Calculated properties

ScGa2N3 (scandium gallium nitride) (P3m1)
functional: PBEsol
remark: without LO-TO splitting
highest phonon wavenumber at q = 0 (without LO–TO splitting): 688 cm-1

ZrPtSi (F-43m), on the lattice of TiPtSi
functional: r2SCAN
remark: without LO-TO splitting
highest phonon wavenumber at q = 0 (without LO–TO splitting): 327 cm-1

α-bismuth triborate (C2), +1.5% (100) biaxial strain
functional: PBE
remark: without LO-TO splitting
highest phonon wavenumber at q = 0 (without LO–TO splitting): 1438 cm-1
lab value: unstrained BiB3O6 (C2): highest zone-centre phonon 1484 cm⁻¹ (single crystal, 300 K, polarized infrared reflectivity)

Pb2ZrTiO6 (Pmm2), +0.5% biaxial strain in the (001) plane
functional: r2SCAN
remark: without LO-TO splitting
highest phonon wavenumber at q = 0 (without LO–TO splitting): 721 cm-1